monoclinic Ca₂CdO₃ (calcium cadmium oxide) (No. 12)
functional: SevenNet-l3i5 (machine-learned potential)
bulk modulus: 107 GPa

orthorhombic Li₇Cu intermetallic (No. 47)
functional: MS2
remark: doubtful: it includes the strain energy of another functional's geometry
formation energy: 0.04 eV per atom

monoclinic Ti₂NbSiGe₅ (No. 5), at 2 GPa
functional: GGA-PBEsol
calculated band gap: 0.00 eV

trigonal MnBi₂O₆ (manganese bismuth oxide) (No. 162)
functional: LDA
remark: not the ground state
net magnetic moment: 0.29 μB per atom

triclinic AlSF (No. 2)
functional: HSE06+D3(BJ)
volume: 16.3 Å³ per atom

CrIBr2 (C2), spins alternating (100) planes
functional: r²SCAN
net magnetic moment: 0.00 μB per atom

C6H6Cl6FeO9Ru2 (P-1), at 1.5 GPa
functional: vdW-DF-cx
calculated band gap: 0.28 eV

orthorhombic C₂H₃P (No. 36), at 3 GPa
functional: rVV10
lowest optical phonon at the zone centre (negative if imaginary): 104.3 cm⁻¹

orthorhombic SrCuZnAs₂ (strontium copper zinc arsenide) (No. 22), F222 order
functional: PET-OMAD-S (machine-learned potential)
formation energy: -0.55 eV per atom

orthorhombic TiWO₅ (titanium tungsten oxide) (No. 26), +1.5% uniaxial strain along [100]
functional: GGA-PBEsol
volume: 16.0 Å³ per atom

tetragonal CsAgCdTe₂ (cesium silver cadmium telluride) (No. 119)
functional: GGA-PBEsol
hole mass (harmonic mean over directions): 0.353 m_e
shear modulus (Hill average): 5.18 GPa
Young's modulus (Hill average): 14.49 GPa
elastic constant C11: 53.75 GPa
elastic constant C12: 9.51 GPa

K2NiF4-type strontium orthostannate (No. 139), at 3 GPa
functional: vdW-DF-cx
volume: 14.8 Å³ per atom

rhombohedral La₂TeS (No. 166)
functional: PET-OMat-S (machine-learned potential)
shear modulus (Hill average): 28.20 GPa
Young's modulus (Hill average): 73.54 GPa
elastic constant C11: 97.07 GPa
elastic constant C12: 36.90 GPa
elastic constant C13: 51.97 GPa
elastic constant C33: 86.37 GPa

trigonal In₂AlAs₂Sb (No. 164), -1% biaxial strain in the (0001) plane
functional: HSE06
density of states within about 0.2 eV of the Fermi level: 0.357 states/eV per atom

Rb2LiAsF6 (Fm-3m), -3.6% uniaxial strain along [001], other dimensions held
functional: r²SCAN
calculated band gap: 4.90 eV

rhombohedral Ti₂TlN (titanium thallium nitride) (No. 160)
functional: GGA-PBEsol
volume: 14.4 Å³ per atom

HfTiIr4Zn2 (I-4m2), +1.6% biaxial strain in the (001) plane
functional: r²SCAN
volume: 15.0 Å³ per atom

Sr2PtCoSi2 (P-4m2)
functional: OFR2
volume: 23.1 Å³ per atom

hexagonal TaSn₂ intermetallic (No. 181)
functional: r2SCAN+D3(BJ)-ATM
density of states within about 0.2 eV of the Fermi level: 0.477 states/eV per atom
energy relative to the Fddd structure: 108.1 meV/atom

trigonal Ag₂AuSn intermetallic (No. 156)
functional: LDA+SOC
remark: doubtful
mean Fermi velocity: 10.43 10⁵ m/s

monoclinic C₁₆F₈I₂ (No. 14), at 8 GPa
functional: LDA
mean electron effective mass: 2.04 electron masses

cubic Y₆In₂O (yttrium indium oxide) (No. 225)
functional: LAK
volume: 26.5 Å³ per atom

LuCoGa5 (P4/mmm)
functional: MACE-MPA-0 (machine-learned potential)
volume: 16.9 Å³ per atom

alpha-nitrogen (No. 205), -3.6% uniaxial strain along [110], other dimensions held
functional: HSE06+D3(BJ)
mean electron effective mass: 1.47 electron masses

orthorhombic TiNiSi, -2% uniaxial strain along [100]
functional: r²SCAN
lattice constant a: 6.009 Å
lattice constant b: 3.670 Å
lattice constant c: 6.992 Å
density: 5.800 g/cm³
mean distance to the nearest neighbour: 2.385 Å
shortest distance from Si to its first shell of neighbours: 2.297 Å
expt.: TiNiSi (Pnma): a = 6.139 Å (powder, Guinier X-ray diffraction, on the paper's own axes)

monoclinic Sr₂Mo₂CP₂ (No. 12)
functional: r²SCAN
mean distance from the Mo site to its first shell of neighbours: 1.968 Å

orthorhombic Zn₃HgSe₂Te₂ (No. 38)
functional: HSE06
calculated smallest direct gap: 1.250 eV
median energy of the optical transitions: 5.489 eV

Ta7Ir (Pm-3)
functional: M06-SX
density of states within about 0.2 eV of the Fermi level: 0.428 states/eV per atom

triclinic C₈H₇ClO₂Ru (No. 2)
functional: optB88-vdW
calculated band gap: 2.63 eV

cubic TiRuRhB (titanium ruthenium rhodium boride) (No. 216)
functional: GGA-PBEsol
formation energy: -0.37 eV per atom

rhombohedral CsCrTe₂ (cesium chromium telluride) (No. 160), -0.5% biaxial strain in the (0001) plane
functional: GGA-PBEsol
strain normal to the (0001) plane: 0.318 %

C15H30InN3O3S3 (P-1), at 1.5 GPa
functional: HSE06+D3
remark: doubtful: the cell isn't fully relaxed
calculated band gap: 4.96 eV